Computed values

| formula | space group | case | theory | remark | result | experiment |
|---|---|---|---|---|---|---|
| β-GaSe | P63/mmc | -0.75% uniaxial strain along [1-100] | CAM-B3LYP | - | theoretical direct band gap 4.438 eV | unstrained GaSe (P63/mmc): smallest direct gap = 1.97 eV (powder, diffuse reflectance) |
| Ag5AuIn2 | I4/mmm, No. 139 | - | PET-OMAD-S (machine-learned potential) | - | volume 17.8 Å^3/atom | - |
| KNaC2N2 | Pmc2_1, No. 26 | - | r2SCAN meta-GGA | - | volume 31.7 Å^3/atom | - |
| CdZr2Al | P4/mmm | - | r2SCAN meta-GGA | - | heat of formation -0.35 eV atom⁻¹ | - |
| Sc3HfAl8 | P3m1, No. 156 | - | DFT (PBEsol) | - | single-crystal elastic constant C33 188.2 GPa; single-crystal elastic constant C44 70.62 GPa; Poisson's ratio (Voigt–Reuss–Hill average) 0.196; polycrystalline longitudinal elastic wave velocity vl 6.935 km/s; isotropic aggregate VS 4.266 km/s; θD from the mean sound velocity 539.6 K | - |
| K2Tl3InI6 | C2, No. 5 | - | HSE06 hybrid DFT | - | theoretical direct band gap 3.180 eV; G_VRH 5.84 GPa; Hill-averaged Young's modulus 15.23 GPa; Poisson's ratio (Voigt–Reuss–Hill average) 0.304; polycrystalline longitudinal elastic wave velocity vl 2.074 km/s; isotropic aggregate VS 1.100 km/s | - |
| NbCu2 | I4/mmm, No. 139 | - | HSE06 hybrid DFT | - | electronic density of states near the Fermi level (within about 0.2 eV) 0.654 states/eV per atom; average band velocity magnitude at EF 5.891 10⁵ m/s | - |
| TlLaTe2 | R3m, No. 160 | in the unit cell of KLaTe2 | r2SCAN meta-GGA | - | average nearest-neighbor distance 3.320 Å; Tl-site bond length averaged over the 6 nearest neighbours 3.600 Å | - |
| Ba2SrCaTe4 | P2/m, No. 10 | - | DFT (PBEsol) | doubtful | conduction-band effective mass 0.35 m_0 | - |
| GaAlNAs | P3m1 | at 6 GPa | r2SCAN meta-GGA | - | (V − V0)/V0 -5.242 % | - |
| HfMoWO8 | P3m1, No. 156 | - | MVS | doubtful | mh* (harmonic average over directions) 4.784 m_0 | - |
| MgCd2Hg2Te5 | Imm2, No. 44 | - | r²SCAN+rVV10 | doubtful: it includes the strain energy of another functional's geometry | heat of formation -0.46 eV atom⁻¹ | - |
| Zn5Se2Te3 | R3m, No. 160 | - | DFT (PBEsol) | - | bulk elastic modulus 55 GPa | - |
| Y2IrSi | Amm2, No. 38 | uniaxial strain ε = -2% along [001] | r²SCAN+SOC | - | volume 21.9 Å^3/atom | - |
| Al2PSb | Pmc2_1, No. 26 | uniaxial strain ε = +2.4% along [001] | DFT (PBEsol) | without LO-TO splitting | highest Γ-point phonon frequency 405 cm-1 | - |
| Ir3Ga2Al | P4/mmm, No. 123 | - | PET-OMat-S (machine-learned potential) | - | G_VRH 62.64 GPa; Hill-averaged Young's modulus 171.3 GPa; single-crystal elastic constant C11 268.3 GPa; single-crystal elastic constant C12 187.1 GPa; single-crystal elastic constant C13 191.9 GPa; single-crystal elastic constant C33 260.1 GPa | - |
| Hf2CAs | R3m, No. 160 | - | PET-MAD-S 1.6 (machine-learned potential) | - | single-crystal elastic constant C44 135.0 GPa; Poisson's ratio (Voigt–Reuss–Hill average) 0.205; polycrystalline longitudinal elastic wave velocity vl 5.153 km/s; isotropic aggregate VS 3.139 km/s; θD from the mean sound velocity 412.3 K | - |
| Mo3W5 | I-4m2, No. 119 | - | r2SCAN meta-GGA | - | electron-phonon resistivity at 300 K 5.9 μΩ cm | - |
| CdMg3O4 | P-4m2, No. 115 | - | DFT (PBEsol) | - | heat of formation -2.21 eV atom⁻¹ | - |
| KLi2Sb | R-3m, No. 166 | - | DFT (PBEsol) | - | ρ 2.671 g/cc; average nearest-neighbor distance 2.879 Å; lattice constant a 4.723 Å; c 16.87 Å; Sb-site bond length averaged over the 6 nearest neighbours 2.760 Å | - |
| SnHfO3 | R3m | -4.5% biaxial strain in the (0001) plane | DFT-LDA | - | theoretical energy gap 2.60 eV | - |
| Ti8Mg3Cd | C2/m, No. 12 | - | DFT (PBEsol) | - | isotropic aggregate VS 3.121 km/s; θD from the mean sound velocity 394.5 K | - |
| K3AgZn2Se4 | Cm | - | r2SCAN meta-GGA | without LO-TO splitting | highest Γ-point phonon frequency 241 cm-1 | - |
| Sn2AsS | R-3m, No. 166 | - | PET-OMat-S (machine-learned potential) | - | minimum optical phonon frequency ω_min at the Γ point (imaginary modes negative) 36.53 cm-1 | - |
| ZnSnN2 | R3m | - | DFT (PBEsol) | doubtful | c-axis κ_lat at 300 K 33.41 W/m-K | - |
| V3Zn6Al2Ga | C2/m | -0.75% biaxial strain in the (001) plane | r2SCAN meta-GGA | - | volume 13.6 Å^3/atom | - |
| Ba2SrRe2O8 | R-3m, No. 166 | - | r2SCAN meta-GGA | not the ground state; doubtful: two programs disagree under PBEsol | highest spin magnetic moment among all atomic sites 0.882 Bohr magnetons | - |
| beta-platinic oxide | - | -4.5% [001] uniaxial strain, lateral dimensions fixed | HSE06 hybrid DFT | - | theoretical energy gap 2.24 eV | PtO2 (P-3m1): band gap = 1.8 eV (nanostructure, quoted from Jin et al.) |
| YPdSn | P-62m, No. 189 | - | r2SCAN meta-GGA | - | electronic density of states near the Fermi level (within about 0.2 eV) 0.336 states/eV per atom; G_VRH 46.94 GPa; Hill-averaged Young's modulus 122.2 GPa; single-crystal elastic constant C11 166.1 GPa; single-crystal elastic constant C12 61.57 GPa; single-crystal elastic constant C13 84.67 GPa | - |
| TiRu2CN2 | P-3m1, No. 164 | - | HSEsol | - | volume 9.4 Å^3/atom | - |
| YAlO2S | P4mm, No. 99 | - | HISS | - | theoretical direct band gap 5.406 eV; G_VRH 77.35 GPa; Hill-averaged Young's modulus 194.8 GPa; single-crystal elastic constant C11 268.6 GPa; single-crystal elastic constant C12 117.1 GPa; single-crystal elastic constant C13 67.72 GPa | - |
| Mg4SSe3 | R3m | - | SCAN | doubtful: it includes the strain energy of another functional's geometry | heat of formation -1.49 eV atom⁻¹ | - |